V$_{3}$B$_{4}$ (#71) by r2SCAN → unit-cell parameter a 2.9674 Å, lattice parameter b 3.0253 Å, cell length c 13.152 Å [lab value: a = 2.982, b = 3.06, c = 13.225 Å (295 K, diffraction, on the paper's own axes)]
monoclinic ZrO$_{2}$ (#14), $\mathrm{V_{Zr}}$-mediated $\mathrm{Ta_{Zr}}$ diffusion, path: the lowest for long-range travel along one line, charge -3 by PBEsol (remark: not checked against measurements) → migration energy 3.13 eV
one added water molecule (whole or as two hydroxyls) in amorphous In-Ga-Zn oxide (In:Ga:Zn = 5:1:6), at a site beside a void where it rests at charge 0 as two hydroxyls, with O bonded to Zn at 2.06 Å, In at 2.23 Å, In at 2.42 Å, and O bonded to Zn at 1.93 Å, Zn at 1.98 Å, Zn at 2.13 Å, Fermi level at the conduction band minimum, against water vapour by HSE06 (remark: a learned potential made the glass; not checked against measurements, and a related check on crystals missed; without dispersion; one site in one model) → formation energy in charge state 0 -1.49 eV
tetragonal (P42/nmc) HfO$_{2}$ co-doped with La on 3.12% and Sc on 3.12% of the cation sites, with compensating vacancies on 1.56% of the O sites, relaxed lattice parameters and positions (zero stress), one Hf$_{30}$LaScO$_{63}$ SQS, no configurational averaging by r2SCAN (remark: not checked against measurements; the tetragonal cell is distorted, and is tetragonal only on average) → minimum pseudocubic lattice parameter 5.093 Å, pseudocubic lattice parameter b$_{pc}$, with a$_{pc}$ ≤ b$_{pc}$ ≤ c$_{pc}$ 5.097 Å, longest pseudocubic axis 5.179 Å